Computed values

With PBEsol, we obtain for Ca2Ni3Rh (R-3m, No. 166) an enthalpy of formation of -0.26 eV atom⁻¹.

With r²SCANh, we obtain for Al15C8BiS8 (C2, No. 5) an enthalpy of formation of -0.59 eV atom⁻¹.

With r²SCAN, we obtain for Ti2N (P4/nmm) an enthalpy of formation of -1.37 eV atom⁻¹. In the lab, Ti2N (P42/mnm) shows a formation enthalpy of -397.4 kJ/mol (handbook value quoted as experimental).

With r²SCAN, we obtain for Dy2Rh3Si (R-3m, No. 166) an enthalpy of formation of -1.05 eV atom⁻¹.